Calculated properties

According to HSE, K7NaO4 (Imm2) has a theoretical E_g (direct) of 1.957 eV. According to HSE06+D3(BJ), C32H26N2O4 (P-1) (remark: doubtful: the cell isn't fully relaxed) has a theoretical E_g (direct) of 1.500 eV, a Hill shear modulus of 4.10 GPa, an E_VRH of 11.02 GPa and an isotropic Poisson ratio (VRH) of 0.342. According to RS-DDH, C28H22O2S4 (P2_1/c) (at a pressure of 0.5 GPa) has a theoretical E_g (direct) of 2.151 eV. According to mBJ, TiSiO4 (Pmmm) ((001) in-plane biaxial strain of -3%, no out-of-plane cell relaxation) has a theoretical E_g (direct) of 2.234 eV. According to GW (G0W0@PBEsol), Cd3Zn2Se3Te2 (Cm) (-2.25% [100] uniaxial strain) has a theoretical E_g (direct) of 1.200 eV. At the GW (G0W0@HSE06) level, Pb4Sn2S3Te3 (P3m1) shows a theoretical E_g (direct) of 0.631 eV. In experiments on unstrained Kr (solid, Fm-3m), the band gap is 11.7 eV (20 K, optical absorption). According to rVV10, Kr (Fm-3m) (biaxial ε_∥ = +3%, (111) plane) has a theoretical E_g (direct) of 6.675 eV. According to GW (G0W0@PBEsol), C2H8ClNOSn (P-1) has a theoretical E_g (direct) of 5.797 eV. When unstrained ZnO (P63mc) is measured, the band gap is 3.37 eV (powder, 10 K, photoluminescence). At the mBJ level, rock-salt ZnO (Fm-3m) (+1.5% uniaxial strain along [001], other dimensions held) shows a theoretical E_g (direct) of 4.215 eV. According to r²SCAN, In5AlP5As (P3m1) has a theoretical E_g (direct) of 0.928 eV. At the TASK level, C4H6N2O4 (P-1) (at 2 GPa) shows a theoretical E_g (direct) of 3.718 eV. Experiment gives ZnTiO3 (r-ZnTiO3, R-3) an optical gap of 3.28 eV (assigned to this phase in a multiphase sol-gel powder, DR UV-vis). According to r²SCAN, ZnTiO3 (R-3) has a theoretical E_g (direct) of 2.779 eV. At the DD-RSH-CAM level, CBr2Se4 (Pna2_1) (at a pressure of 1 GPa) shows a theoretical E_g (direct) of 2.445 eV. According to HSE, ZnSiO3 ilmenite (+2.4% [0001] uniaxial strain) has a theoretical E_g (direct) of 5.826 eV, a strain energy of 4.342 meV per atom and a stress along the uniaxial loading direction (positive for tension) of 6.526 GPa. According to TASK, ZrSn2S4Se2 (Cm) (+2.4% [010] uniaxial strain) has a theoretical E_g (direct) of 1.800 eV. According to HSE06+D3, C6H3Cl3 (C2/c) (at a pressure of 2 GPa) has a theoretical E_g (direct) of 4.462 eV and a hole effective mass m_h* harmonically averaged over directions of 1.584 m₀. At the M05 level, C6H10Cl4N4Pt (P-1) (at a pressure of 6 GPa) shows a theoretical E_g (direct) of 5.317 eV. At the MVS level, CdAlAsTe (R3m) (on the lattice of CdAlSbTe) shows a theoretical E_g (direct) of 1.145 eV. According to r²SCANh, C16H12O2 (P2_1) has a theoretical E_g (direct) of 3.653 eV. According to rev-vdW-DF2, C6H14F2N2O10Sn2 (P-1) (at a pressure of 2 GPa) has a theoretical E_g (direct) of 2.661 eV. At the GW (G0W0@HSE06) level, C6H16O14 (P-1) (at a pressure of 0.5 GPa) shows a theoretical E_g (direct) of 8.876 eV. At the GGA-PBEsol level, InAl4N4As (I-4) shows a theoretical E_g (direct) of 1.733 eV. Experimentally, BaTiO3 (P4mm) has a smallest direct gap of 3.05 eV (298 K, optical absorption). At the HSE level, tetragonal BaTiO3 (P4mm) shows a theoretical E_g (direct) of 3.830 eV and a median optical transition energy of 9.207 eV. According to HSE12, Pb4AtI7 (Cm) has a theoretical E_g (direct) of 3.042 eV and a hole effective mass m_h* harmonically averaged over directions of 0.821 m₀.